## magnesium zinc oxide MgZnO2 (space group Cm, #8), under 3 GPa pressure
mBJ results
hole mass (harmonic mean over directions): 1.605 m_e

## PdNi7 intermetallic (space group Pmmm, #47), biaxial ε_∥ = +1.5%, (001) plane
DFT (PBE) results
lattice constant a: 2.597 Å
lattice constant b: 3.568 Å
lattice constant c: 10.11 Å
density: 9.170 g/cm³
mean distance to the nearest neighbour: 2.459 Å
shortest distance from Ni to its first shell of neighbours: 2.438 Å

## Co5Cu intermetallic (space group P-3m1, #164)
MEAM (force field) results
bulk modulus: 194 GPa

## NiCu2 intermetallic (space group I4/mmm, #139), in the unit cell of PtCu2
DFT (PBE) results
mean Fermi velocity: 4.264 10⁵ m/s

## SiO2 (space group Cmcm, #63), +1% biaxial (100) strain at constant perpendicular cell length
HSE06@PBE results
calculated smallest direct gap: 7.222 eV
expt.: unstrained SiO2 (P42/mnm): optical gap = 8.75 eV (single crystal, 290 K, optical absorption threshold)

## Ga2Al4N3Sb3 (space group P3m1, #156)
PET-MAD-S 1.6 (machine-learned potential) results
remark: doubtful: it includes the strain energy of another functional's geometry
formation energy: -0.4 eV/atom

## titanium nickel silicide TiNiSi4 (space group P2/c, #13)
DFT (PBEsol) results
lattice constant a: 5.733 Å
lattice constant b: 4.550 Å
lattice constant c: 6.023 Å
density: 4.628 g/cm³
mean distance to the nearest neighbour: 2.413 Å
β of the conventional cell: 91.06 °

## SnGe3 (space group R3m), -0.5% uniaxial strain along [11-20]
DFT (LDA) results
volume: 25 Å³/atom

## BaNi2As2 (space group I4/mmm), at 20 GPa
CHGNet 0.3.0 (machine-learned potential) results
volume: 16 Å³/atom

## lithium iridium rhenium oxide Li2IrReO6 (space group R3, #146), biaxial ε_∥ = -2%, (0001) plane
DFT (PBEsol) results
lattice constant a: 4.961 Å
lattice constant c: 13.61 Å
density: 8.383 g/cm³
mean distance to the nearest neighbour: 1.912 Å
shortest distance from Li to its first shell of neighbours: 1.912 Å
longest distance from Li to its first shell of neighbours: 1.921 Å

## SnSiO4 (space group Cmmm, #65)
rigid-ion Morse (force field) results
remark: without LO-TO splitting
highest zone-center phonon frequency: 939 cm-1

## cubic AlAs, uniaxially strained by +3% along [001]
DFT (PBE) results
static dielectric constant: 12
expt.: unstrained AlAs (zincblende, F-43m): static permittivity = 10.1 (300 K)

## indium gallium aluminum arsenide InGa3Al2As6 (space group P3m1, #156), +1% biaxial (11-20) strain at constant perpendicular cell length
DFT (PBEsol) results
energy relative to the unstrained cell: 2.234 meV/atom
mean in-plane stress, positive in tension: 1.582 GPa

## NiPSe3 (space group C2/m, #12)
DFT (PBE) results
largest spin moment on one atom: 1.029 μB

## niobium phosphide NbP (space group P-6m2, #187)
PET-OMAD-S (machine-learned potential) results
volume: 16 Å³/atom

## GeSSe, ultrathin sheet
PBE+rVV10L results
electron affinity: 5.7 eV

## platinum zirconium sulfide PtZrS4, ultrathin sheet
HSE06@PBE results
ionization energy: 6.5 eV

## vacancy-ordered double perovskite Cs2SnCl6 (space group Fm-3m), -3% biaxial strain in the (001) plane, other dimensions held
DFT (PBEsol) results
energy relative to the unstrained cell: 5.283 meV/atom
mean in-plane stress, positive in tension: -0.978 GPa

## Y2ScInN4 (space group I-4m2), +3% biaxial strain in the (001) plane
DFT (PBE) results
remark: without LO-TO splitting
highest zone-center phonon frequency: 503 cm-1

## Li2SbBiO6 (space group R3)
DFT (PBEsol) results
remark: doubtful
hole mass (harmonic mean over directions): 4.129 m_e

## Fe3Co2Pd5 intermetallic (space group C2/m, #12)
SevenNet-l3i5 (machine-learned potential) results
bulk modulus: 171 GPa

## Ag5CuSn2 intermetallic (space group Pmm2, #25)
DFT (PBE) results
remark: without LO-TO splitting
highest zone-center phonon frequency: 152 cm-1

## gallium aluminum arsenide GaAl2As3 (space group P3m1, #156)
DFT (r2SCAN) results
volume: 23 Å³/atom

## manganese bromide MnBr2, ultrathin sheet
hybrid DFT (HSE06) results
ionization energy: 7.3 eV